Calculations on tetragonal lanthanum silver silicide (LaAg2Si2) (I4/mmm) with PBEsol+U yield a volume of 19.1 Å³ per atom. Experimentally, LaAg2Si2 (I4/mmm) has a volume of 19.63 Å³/atom (diffraction).